DFT results

| formula | space group | system | measured | functional | volume [Å³ per atom] |
|---|---|---|---|---|---|
| Ba4 Bi3 | I-43d | - | volume = 41.94 Å³/atom (diffraction) | r2SCAN+rVV10 | 42 |
| Ge1 Li1 Te2 | P-1 | - | - | r2SCAN+rVV10 | 28 |
| Sb3 Te2 | P-3m1 | - | - | PBEsol | 31 |
| monoclinic SrBiO3 | - | - | volume = 15.38 Å³/atom (diffraction) | r2SCAN+rVV10 | 15 |
| Ge1 O1 Ti3 | Cmcm | - | - | r2SCAN | 13 |
| Al2Ge2O7 | C2/c | - | volume = 11.39 Å³/atom (diffraction) | r2SCAN | 12 |
| Ag16 Al9 B7 S32 | I-4 | non-spin-polarized | - | B3LYP | 20 |
| Ir1 Mg2 Ni1 O6 | R3 | - | - | r2SCAN+U | 10 |
| Co1 Ga4 | Im-3m | - | - | r2SCAN | 17 |
| Al18 Co3 F1 Ga6 | P1 | non-spin-polarized | - | r2SCAN | 16 |
| Hf2CuGe2 | C2/m | - | - | r2SCAN | 17 |
| BaSb2F12 | P-1 | - | - | r2SCAN+rVV10 | 14 |